Calculations on AlGaSSe (No. 156) ((0001) in-plane biaxial strain of -1%) with LDA yield a calculated minimum direct band gap of 1.915 eV.
With PBEsol, we obtain for Cu₂MgSc (No. 194) an electron-phonon resistivity at 300 K of 19.8 μΩ cm.
With sX-LDA, we obtain for AgAs₂Ba₂Ni (No. 187) a N(E) within ~0.2 eV of EF of 0.205 states/eV per atom.
Calculations on AlInAsBi (Pmm2) with HSE06 yield an atomic volume of 30.0 A^3/atom.
Calculations on MgSiN2 (I-42d) (at 15 GPa) with PBEsol yield a static εr of 8.6. In experiments on MgSiN2 (Pna21) at ambient pressure, the static permittivity is 9.5 (powder).
With LDA (VWN), we obtain for Ag₂LaSi₂ (No. 69) a N(E) within ~0.4 eV of EF of 0.278 states/eV per atom.
Calculations on Y3Pd2Ga (P4/mmm) with HSE06 yield a N(E) within ~0.2 eV of EF of 0.449 states/eV per atom.
Calculations on AgMg₄Ti (No. 123) with TM yield an atomic volume of 19.3 A^3/atom.
With r²SCAN, we obtain for HfVB4 (Pmmm) (1 + 1 superlattice) an enthalpy of formation of -0.85 eV atom⁻¹.
With PET-MAD-S 1.6 (machine-learned potential), we obtain for BaMgSe2 (R3m) a bulk elastic modulus of 50 GPa.
With r²SCAN, we obtain for PbSn (No. 166) (uniaxial strain ∥ [11̄00]: -1%) a N(E) within ~0.2 eV of EF of 0.160 states/eV per atom, an energy relative to the unstrained structure of 0.479 meV per atom and a σ (uniaxial, tension positive) of -0.409 GPa.
Calculations on MoPt₂W (No. 123) with SOGGA yield a softest optical mode frequency at q = 0 (negative if unstable) of 97.26 cm⁻¹.